Computed values

1. tetragonal strontium perrhenate [No. 87]: PBE formation energy -2.10 eV/atom
2. monoclinic ordered Hg0.75Cd0.25Sb [No. 4]: r²SCAN magnetic moment 0.00 μB/atom
3. Dy2Pd2In [P4/mbm]: PBE (remark: 4f levels left out) calculated band gap 0.00 eV
4. NiCrF6 [R-3]: r²SCAN largest atomic moment 1.79 μB, magnetisation 0.00 T, lead of parallel spins over the best other order -44 meV per magnetic atom
5. cubic rubidium germanium tribromide [No. 221]: HSE06 calculated band gap 0.74 eV [expt.: RbGeBr3 (perovskite): band gap 2.74 eV]
6. monoclinic BeCoTe2O6 [No. 4]: r2SCAN+U volume 13.5 Å³/atom
7. cubic Pd2MnSn [No. 225]: r²SCAN largest atomic moment 4.21 μB, magnetisation 0.79 T, size of the spin polarisation at Fermi level 11 %, lead of parallel spins over the best other order 32.7 meV per magnetic atom [expt.: ordered moment 4.23 μB (for Mn, magnetic and neutron diffraction study), saturation moment per atom 1.05 μB]
8. luzonite Cu3AsS4, compare: mixture: RPBE band gap in RPBE 0.00 eV [expt.: band gap 1.2 eV]
9. cubic ordered Sr0.25Ca0.75 [No. 225]: PBE volume 44.8 Å³/atom
10. tetragonal BiThTiTaO8 [No. 82]: HSE06 calculated band gap 4.81 eV
11. orthorhombic TlAgSe [No. 62]: r²SCAN volume 24.8 Å³/atom [expt.: volume 25.11 Å³/atom (diffraction)]
12. Gd2O3 [Pnma]: PBE formation energy -3.36 eV/atom [expt.: Gd2O3 (Ia-3): formation enthalpy -434 kcal/mol]
13. orthorhombic ThCoSi [No. 71]: PBE volume 19.3 Å³/atom
14. orthorhombic MnTiO4 [No. 31]: r²SCAN formation energy -2.65 eV/atom
15. orthorhombic ordered AuI0.5Br0.5 [No. 67]: HSE06 calculated band gap 2.22 eV
16. monoclinic TlCrCl3 [No. 15]: r2SCAN+rVV10 density 4.84 g/cm³, energy above competing phases 1 meV/atom, cohesive energy 3.38 eV/atom
17. rhombohedral barium fluorogermanate [No. 166]: r2SCAN+rVV10 volume 13.6 Å³/atom [expt.: volume 13.63 Å³/atom (diffraction)]
18. trigonal Ni2Fe(CN)6 [No. 162]: r2SCAN+rVV10 formation energy 0.24 eV/atom
19. monoclinic OsSb2Te [No. 5]: r2SCAN+rVV10 density 9.20 g/cm³, cohesive energy 4.29 eV/atom
20. KCo2F7 [P21/c]: r²SCAN calculated least direct gap 1.04 eV
21. GdAuBi [P63/mmc]: r²SCAN shear modulus 27 GPa, Young's modulus 72 GPa
22. monoclinic Cr2VTe4 [No. 12]: PBE formation energy -0.22 eV/atom
23. Ta5Al3B [P63/mcm]: PBE formation energy -0.39 eV/atom
24. orthorhombic KMnPdF5 [No. 38], element: Pd: r2SCAN+U+V (U and V by linear response) largest moment of an atom by r2SCAN+U+V 4.20 μB